DFT results

## trigonal AgNbCl6 (space group #149)
r²SCAN+rVV10 results
volume per atom: 26.0 Å3/atom

## orthorhombic ruthenium ditelluride, temperature: 300
DFT-r2SCAN results
r2SCAN-BTE phonon thermal conductivity at 300 K, maximised over all directions: 26.35 W m⁻¹ K⁻¹
lowest directional κ_L at 300 K (r2SCAN, phonon BTE): 21.17 W m⁻¹ K⁻¹
κ_L,max/κ_L,min at 300 K (r2SCAN, BTE): 1.24
κ_L (avg., isotopically pure, 300 K, r2SCAN-BTE): 26.82 W m⁻¹ K⁻¹
mean ratio of phonon line width to phonon frequency at 300 K (DFT-BTE, r2SCAN): 0.2 %
fraction of the phonon thermal conductivity carried by interband tunneling at 300 K (r2SCAN BTE): 0.0 %

## YbNiGa4 (space group Cmcm)
DFT-r2SCAN results
ΔE_f: -0.53 eV per atom

## tetragonal LiNiAl5 (space group #123)
DFT-PBEsol results
square-wire resistivity ρ (w = 8 nm, T = 300 K): 22.9 micro-ohm cm

## tetragonal Mo2IrB2 (space group #127)
DFT-PBEsol results
volume per atom: 11.1 Å3/atom
observed: Mo2IrB2 (Pnnm): volume = 11.20 Å³/atom (diffraction)

## β-tellurium dioxide
r²SCAN+rVV10 results
pressure dependence of the mean index of refraction d⟨n⟩/dP: 40.79 10⁻³ per GPa
largest stress-optical coefficient: 46.78 per TPa
maximum M_2 (longitudinal acoustic mode): 104.8 10⁻¹⁵ s³/kg
largest Brillouin scattering figure of merit n⁷p²/ρv: 1716 10⁻⁹ m² s/kg

## orthorhombic Bi2GaReO8 (space group #38)
r²SCAN, of the electrons alone, at long wavelengths results
real part of the refractive index: 1.933
birefringence δ: 0.060

## tetragonal CaBiI (space group #129)
DFT-r2SCAN results
minimum plasma frequency over polarization directions: 0.45 eV
solar absorptivity of a planar surface: 43 %
negative of the ratio of the real to the imaginary part of the permittivity at 633 nm: 0.21
R(633 nm): 65 %
visible light transmittance of a film 10 nm thick: 80 %
ΔR between polarizations at 633 nm: 57 points

## tetragonal Ni2RhH3 (space group #139)
DFT-r2SCAN results
volume per atom: 6.9 Å3/atom

## monoclinic KGaCr2O8 (space group #12)
DFT-r2SCAN results
calculated density: 3.19 g/cc
cohesive energy (E_coh): 4.75 eV per atom

## PdTe2 (space group P-3m1)
r²SCAN, from the optical spectrum results
ħω_p (Drude): 5.35 eV
observed: plasma energy = 4.5 eV (in the basal plane, 10 K, infrared reflectivity)

## rhombohedral Cd4N2Te (space group #146)
DFT-r2SCAN results
ΔE_f: 0.21 eV per atom